First-principles data

When W2Si in P-31m is calculated with r²SCAN, the ΔH_f is 0.59 eV per atom.
We ran r²SCAN on GeO2 in I-43m and found that its net magnetic moment μ is 0.00 μ_B/atom.
When NdCs2P5O15 in Cc is calculated with r²SCAN, the ΔH_f is -2.60 eV per atom.
When Ge2Se in Cmcm is calculated with optB86b-vdW, the ΔH_f is -0.09 eV per atom.
We ran QSGW with the vertex on kesterite SnZnCuAgSe4 and found that its E_g (QSGW with vertex corrections) is 0.96 eV and its minimum vertical gap E_g,dir at the vertex-corrected QSGW level is 0.96 eV. In the lab, SnZnCuAgSe4 (alloy, I-4) shows a band gap of 1.12 eV (film).
We ran r²SCAN on In2Ge2O7 in P21 (no spin) and found that its density ρ is 5.73 g/cm³ and its cohesive energy is 4.78 eV per atom.
When perovskite ScGdO3 is calculated with HSE, the calculated minimum direct band gap is 6.20 eV.
When Cu2TlSe3 in Cc is calculated with r²SCAN (remark: without scattering by electrons; metallic, and in good metals electrons carry most of the heat; the lattice part leaves out scattering by electrons, so may be too high), the r2SCAN-BTE κ_l ∥ a at room temperature is 4.43 W/mK, the lattice contribution to the thermal conductivity along b at room temperature (Boltzmann transport, r2SCAN meta-GGA) is 3.94 W/mK, the c-axis lattice thermal conductivity at room temperature from the Boltzmann transport equation with r2SCAN is 4.39 W/mK, the directionally averaged lattice thermal conductivity κ_l at room temperature for a monoisotopic composition (Peierls–Boltzmann equation, r2SCAN) is 4.27 W/mK and the largest eigenvalue of κ_lat (r2SCAN, phonon BTE, T = 300 K) is 4.43 W/mK.
When Nb5Se2 in I4/mmm is calculated with vdW-DF3-opt2, the mean atomic volume is 18.7 Å³ per atom.
When the (031) surface of Zn9Pd2Y3 in Immm is calculated with r²SCAN, the γ_surf is 1.34 J m-2.
We ran r²SCAN+rVV10 on Pt3Hf2 in I4/mmm and found that its density ρ is 17.97 g/cm³, its E_compound − E_competing phases is 12 meV atom⁻¹, its cohesive energy is 7.52 eV per atom and its N(E_F) is 0.40 per eV per atom.
When NbLiO2 in P63/mmc (gap: HSE06, wavelength: 800, thickness: 500) is calculated with an independent-particle absorption spectrum (r²SCAN, shifted to HSE06's gap), the calculated absorption onset relative to the band gap is 0.00 eV, the n at 800 nm is 2.91 and the Δn at 800 nm is 1.110.
We ran PBEsol, with HSE06's band energies on MgLi2O2 in P-3m1 and found that its product of the electron mobility and the 3/2 power of the relative DOS effective mass is 46 cm²/(V s) and its electron mobility along the c axis of a tetragonal, trigonal or hexagonal crystal is 140 cm²/(V s).
When Ti2In2O7 in Fd-3m is calculated with r²SCANh, the mean atomic volume is 11.1 Å³ per atom.
We ran GGA-PBEsol on ZrTi3N4 in Cmmm and found that its modulus of rigidity (G) is 183 GPa and its modulus of elasticity in tension is 453 GPa.
When Nb5Al2C3 in R-3m is calculated with r²SCAN, the modulus of rigidity (G) is 134 GPa and the modulus of elasticity in tension is 330 GPa.
We ran r²SCAN+rVV10 on Cs2PdCl6 in Fm-3m and found that its density ρ is 3.75 g/cm³, its E_compound − E_competing phases is -76 meV atom⁻¹ and its cohesive energy is 3.07 eV per atom.
When Zn2SnSiP4 in I-4 is calculated with Boltzmann equation in the hybrid HSE06, the wave-like tunneling fraction of κ_L at room temperature from the Boltzmann transport equation with HSE06 is 0.27 %, the lattice thermal conductivity anisotropy ratio κ_max/κ_min at room temperature (BTE, HSE06) is 1.10, the lattice contribution to the thermal conductivity at room temperature, minimized over direction (Boltzmann equation, HSE06 hybrid functional) is 25.79 W/mK, the HSE06-BTE average phonon linewidth normalized by frequency at room temperature is 0.80 % and the average lattice thermal conductivity at room temperature (HSE06) is 27.6 W/mK.
When ZnBeTe2 in P-4m2 is calculated with HSEsol, of the electrons alone, at long wavelengths, the n_max − n_min is 0.015 and the optical index n is 2.680.
We ran HSE on CuBaCl3 in P21/c and found that its calculated energy gap is 4.48 eV.
When Fe2Ga2Sb2O9 in Pbam is calculated with r²SCAN+U, the maximum local magnetic moment is 3.97 μ_B, the magnetisation μ_0M is 0.00 T and the energy gain of the FM state over the most stable alternative spin configuration is -15 meV per magnetic atom.
We ran r²SCAN on Ga2Yb in P63/mmc and found that its net magnetic moment μ is 0.00 μ_B/atom.
When SnZnCu2TeSe3 in P1 (temperature: 300) is calculated with r²SCAN, the c-axis lattice thermal conductivity at room temperature from the Boltzmann transport equation with r2SCAN is 6.08 W/mK.
When CdH4P2O4 in C2/c is calculated with r²SCAN+D4, the net magnetic moment μ is 0.00 μ_B/atom.